HSE06 run on Fe2O3 (C2/m) finished: largest site-resolved magnetic moment = 4.00 Bohr magnetons, magnetization = 0.54 T, lowest energy among non-FM spin configurations, referenced to FM = -263 meV per magnetic atom [measured: Fe2O3 (α, R-3c): ordered moment 4.9 μB (for Fe, 4.2 K); Fe2O3 (γ, Fd-3m): saturation magnetisation 0.5 T (powder, acicular recording particles, rounded value)]
r2SCAN run on barium iridate (Pm-3m, no. 221) finished: largest site-resolved magnetic moment = 0.33 Bohr magnetons, magnetization = 0.00 T, modulus of the electron spin polarization P(E_F) = 0.00 %, lowest energy among non-FM spin configurations, referenced to FM = -7.9 meV per magnetic atom [measured: BaIrO3 (9-layer polytype, C2/m): saturation moment per atom 0.006 μB (5 K, magnetisation)]
r2SCAN+rVV10 run on Bi2IrVTe6 (C2/m, no. 12) finished: largest site-resolved magnetic moment = 2.27 Bohr magnetons, magnetization = 0.00 T, modulus of the electron spin polarization P(E_F) = 0.00 %, lowest energy among non-FM spin configurations, referenced to FM = -37 meV per magnetic atom
r2SCAN+rVV10 run on Zn2Nb2Te5 (P1, no. 1) finished: largest site-resolved magnetic moment = 1.09 Bohr magnetons, magnetization = 0.00 T, modulus of the electron spin polarization P(E_F) = 0.00 %
r2SCAN+U run on MgVO3 (Imma, no. 74) (remark: the magnetic order is undecided) finished: largest site-resolved magnetic moment = 0.74 Bohr magnetons, magnetization = 0.21 T, lowest energy among non-FM spin configurations, referenced to FM = 0.0 meV per magnetic atom
r2SCAN+rVV10 run on NdTiTe3 (Pnma) (remark: 4f moments left out; the magnetic order is undecided) finished: largest site-resolved magnetic moment = 0.82 Bohr magnetons, magnetization = 0.08 T, modulus of the electron spin polarization P(E_F) = 59 %, lowest energy among non-FM spin configurations, referenced to FM = 3 meV per magnetic atom
r2SCAN+rVV10 run on CuMgMnPtSe4 (P-3m1, no. 164) (remark: the magnetic order is undecided) finished: largest site-resolved magnetic moment = 4.38 Bohr magnetons, magnetization = 0.00 T, modulus of the electron spin polarization P(E_F) = 0.00 %, lowest energy among non-FM spin configurations, referenced to FM = -149 meV per magnetic atom
r2SCAN+U run on LiCuO2 (Fd-3m, no. 227) finished: largest site-resolved magnetic moment = 0.99 Bohr magnetons, magnetization = 0.68 T, lowest energy among non-FM spin configurations, referenced to FM = 23 meV per magnetic atom
r2SCAN run on ZrFe2Ge2 (I4/mmm, no. 139) (remark: the magnetic order is undecided) finished: largest site-resolved magnetic moment = 2.73 Bohr magnetons, magnetization = 0.00 T, modulus of the electron spin polarization P(E_F) = 0.00 %, lowest energy among non-FM spin configurations, referenced to FM = -4 meV per magnetic atom
r2SCAN+U run on CsSrFe3O6 (Pca21) finished: largest site-resolved magnetic moment = 3.69 Bohr magnetons, magnetization = 0.00 T, lowest energy among non-FM spin configurations, referenced to FM = -312 meV per magnetic atom
r2SCAN+U run on CaMg6V5O12 (Cm) finished: largest site-resolved magnetic moment = 2.22 Bohr magnetons, magnetization = 0.00 T, lowest energy among non-FM spin configurations, referenced to FM = -193 meV per magnetic atom
r2SCAN+rVV10 run on Mg5CrAs4 (C2/m) finished: largest site-resolved magnetic moment = 3.62 Bohr magnetons, magnetization = 0.00 T, lowest energy among non-FM spin configurations, referenced to FM = -19 meV per magnetic atom
r2SCAN+U run on Cu5NiSc6O13 (P-6m2, no. 187) finished: largest site-resolved magnetic moment = 1.20 Bohr magnetons, magnetization = 0.00 T, modulus of the electron spin polarization P(E_F) = 0.00 %, lowest energy among non-FM spin configurations, referenced to FM = -138.2 meV per magnetic atom
r2SCAN+U run on Sr2ZnCoO4 (P2_1/m, no. 11) finished: largest site-resolved magnetic moment = 2.41 Bohr magnetons, magnetization = 0.00 T, lowest energy among non-FM spin configurations, referenced to FM = -75 meV per magnetic atom
r2SCAN+rVV10 run on V2AlAs3 (Amm2, no. 38) finished: largest site-resolved magnetic moment = 1.85 Bohr magnetons, magnetization = 0.00 T, modulus of the electron spin polarization P(E_F) = 0.00 %, lowest energy among non-FM spin configurations, referenced to FM = -76.2 meV per magnetic atom
r2SCAN run on cupric oxide (P4_2/mmc, no. 131) finished: largest site-resolved magnetic moment = 0.57 Bohr magnetons, magnetization = 0.00 T, lowest energy among non-FM spin configurations, referenced to FM = -40 meV per magnetic atom [measured: CuO (C2/c): ordered moment 0.65 μB (for Cu)]
HSE06 run on NiFe2SiO6 (C2/m, no. 12) finished: largest site-resolved magnetic moment = 4.01 Bohr magnetons, magnetization = 0.00 T, lowest energy among non-FM spin configurations, referenced to FM = -103 meV per magnetic atom
r2SCAN run on Na4CdNiO3 (P4/mmm, no. 123) finished: largest site-resolved magnetic moment = 0.87 Bohr magnetons, magnetization = 0.00 T, modulus of the electron spin polarization P(E_F) = 0.00 %, lowest energy among non-FM spin configurations, referenced to FM = -120 meV per magnetic atom
HSE06+D3 run on BiNiO2F (Cm, no. 8) finished: largest site-resolved magnetic moment = 1.69 Bohr magnetons, magnetization = 0.00 T, lowest energy among non-FM spin configurations, referenced to FM = -53 meV per magnetic atom
r2SCAN+U+rVV10 run on TiW2O7 (P2_1, no. 4) finished: largest site-resolved magnetic moment = 0.93 Bohr magnetons, magnetization = 0.00 T, lowest energy among non-FM spin configurations, referenced to FM = -3 meV per magnetic atom
r2SCAN+U run on Mg2CoO4 (Imma, no. 74) finished: largest site-resolved magnetic moment = 0.99 Bohr magnetons, magnetization = 0.00 T, lowest energy among non-FM spin configurations, referenced to FM = -6 meV per magnetic atom
r2SCAN+U run on CuHfO3 (P6_3cm, no. 185) (remark: the magnetic order is undecided) finished: largest site-resolved magnetic moment = 0.72 Bohr magnetons, magnetization = 0.00 T, lowest energy among non-FM spin configurations, referenced to FM = 0.0 meV per magnetic atom
r2SCAN+rVV10 run on MoNi2ZnP3 (P4/nmm, no. 129) (remark: the magnetic order is undecided) finished: largest site-resolved magnetic moment = 0.46 Bohr magnetons, magnetization = 0.00 T, modulus of the electron spin polarization P(E_F) = 0.00 %, lowest energy among non-FM spin configurations, referenced to FM = -1 meV per magnetic atom
HSE06 run on MgMn3O4 (P-43m, no. 215) finished: largest site-resolved magnetic moment = 4.02 Bohr magnetons, magnetization = 0.00 T, lowest energy among non-FM spin configurations, referenced to FM = -160 meV per magnetic atom